Compound	Symmetry	System	Theory	Remark	Result	measured
Fe6 Ga1 Sn1	P4/mmm, No. 123	under +2.25% shear between [100] and [001]	LDA	-	calculated bandgap 0.00 eV	-
Rb2NiF6	Fm-3m	-	PBE	-	lowest q = 0 optical phonon frequency ν_opt (minus sign if imaginary) 69.33 cm^-1; ⟨ε∞⟩ 2.259; long-wavelength index of refraction (isotropic average) 1.503; linear birefringence (e-ray index minus o-ray index) 0.000	-
Mg1 Sc7	P-6m2, No. 187	under biaxial strain of +2.4% in the (0001) plane	LDA	-	strain perpendicular to the (0001) plane -1.304 %	-
Nb1 Se2	-	atomically thin sheet, +2.4% in-plane biaxial strain	PBEsol	-	DOS near EF (about ±0.2 eV) 0.957 states/eV per atom; total energy per atom referenced to zero strain 15.35 meV atom⁻¹; mean normal membrane stress (tension positive) 2.789 N/m	-
Al1 Ga3 O6	Cm, No. 8	under 10 GPa	rVV10	-	calculated bandgap 2.72 eV	Al0.5Ga1.5O3 (alloy, monoclinic beta, C2/m): band gap 5.15 eV (film, XPS energy loss onset)
Lu3 Ni4 Sb4 Y1	P-43m, No. 215	under 9 GPa	MACE-MPA-0 (machine-learned potential)	-	volume per atom 19.3 Å3/atom	-
N2 Sc1 Ti1	Pmmn, No. 59	-	PET-MAD-S 1.6 (machine-learned potential)	without LO-TO splitting	highest optical phonon frequency at Γ 592 cm^-1	-
ScInN2	R-3m	-	PBE	without LO-TO splitting	highest optical phonon frequency at Γ 564 cm^-1	-
Bi3 Ge1 Sb1 Te7	P3m1, No. 156	under biaxial strain of +1.2% in the (0001) plane	LDA	-	calculated bandgap 0.33 eV	-
Cd1 O4 Sn1 Zn1	Pmma, No. 51	-	PBEsol	-	formation enthalpy -1.49 eV/atom	-
211 MAX phase Nb2CAl	-	-	WC	-	DOS near EF (about ±0.2 eV) 0.399 states/eV per atom	-
Hf1 N2 Ti1	P-6m2, No. 187	-	PET-MAD-S 1.6 (machine-learned potential)	-	formation enthalpy -1.89 eV/atom	-
Hf1 O8 Si2 Zr1	I-4m2, No. 119	-	PBE	-	calculated bandgap 4.70 eV	-
As1 Ga1 Se2 Te1	-	atomically thin sheet, +3% in-plane biaxial strain	PBEsol	-	total energy per atom referenced to zero strain 12.52 meV atom⁻¹; mean normal membrane stress (tension positive) 2.716 N/m	-
Al1 Ga1 N2	P3m1, No. 156	-	MACE-MPA-0 (machine-learned potential)	-	elastic modulus C44 90.00 GPa; Poisson's ratio (Voigt–Reuss–Hill average) 0.242; Vickers hardness HV from an empirical formula 15.92 GPa; vL (polycrystal) 8.183 km s⁻¹; polycrystalline transverse sound velocity 4.776 km s⁻¹; elastic-constant Debye temperature TD 704.9 K	-
Ag2 Au1 In1 Pd1	R3m, No. 160	under biaxial strain of -1.2% in the (0001) plane	PBEsol	-	volume per atom 17.1 Å3/atom	-
zinc-blende AlSb	-	+4.5% biaxial strain parallel to (111), zero out-of-plane strain	PBE0	-	calculated smallest direct gap 1.985 eV	unstrained AlSb (zincblende, F-43m): smallest direct gap 2.22 eV
Ga2 Ni1 Ru1	P4/mmm, No. 123	-	PET-OMat-S (machine-learned potential)	-	elastic modulus C44 68.93 GPa; Poisson's ratio (Voigt–Reuss–Hill average) 0.323; vL (polycrystal) 5.194 km s⁻¹; polycrystalline transverse sound velocity 2.656 km s⁻¹; elastic-constant Debye temperature TD 374.8 K	-
In1 O6 Sc3	R3, No. 146	-	SevenNet-0 (machine-learned potential)	-	elastic modulus C44 69.21 GPa; Poisson's ratio (Voigt–Reuss–Hill average) 0.320; vL (polycrystal) 7.358 km s⁻¹; polycrystalline transverse sound velocity 3.782 km s⁻¹; elastic-constant Debye temperature TD 546.4 K	-
Al1 B3 P4	Imm2, No. 44	-	GFN1-xTB (tight binding)	-	DOS near EF (about ±0.2 eV) 0.138 states/eV per atom	-
Ga1 In1 S3	R3c, No. 161	under biaxial strain of -1.5% in the (0001) plane	PBE0	-	calculated bandgap 2.05 eV	unstrained Ga1 In1 S3 (P61): band gap 2.73 eV (imaging spectroscopic ellipsometry)
Cs4Au6S5	P31m	+1.5% uniaxial strain along [0001]	PBEsol	-	lowest q = 0 optical phonon frequency ν_opt (minus sign if imaginary) 20.66 cm^-1; ⟨ε∞⟩ 4.575; long-wavelength index of refraction (isotropic average) 2.139; linear birefringence (e-ray index minus o-ray index) -0.283	-
Ag1 In2 Ni1	Pmm2, No. 25	under 16 GPa	MACE-MPA-0 (machine-learned potential)	-	volume per atom 16.4 Å3/atom	-
In2 Ni1 Sn1	P3m1, No. 156	-	r2SCAN	-	DOS near EF (about ±0.2 eV) 0.501 states/eV per atom	-